We ran HSE06+D3 on In2SbAs (P-4m2) and found that its theoretical minimum direct band gap is 0.32 eV, its density is 5.84 g cm⁻³ and its energy relative to competing phases is 24 meV per atom. Experiment gives InAs0.50Sb0.50 (alloy, zinc blende, F-43m) a band gap of 0.11 eV (film, 5 K, magneto-infrared transmission).
When MgCN2 (R-3m) is calculated with HSE06, the theoretical minimum direct band gap is 5.96 eV.
We ran r2SCAN+U+rVV10 on Cu2BF7 (P-1, #2) and found that its theoretical minimum direct band gap is 3.34 eV.
When Na8InGa17N42 (Pm, #6) is calculated with HSE06, the theoretical minimum direct band gap is 2.81 eV.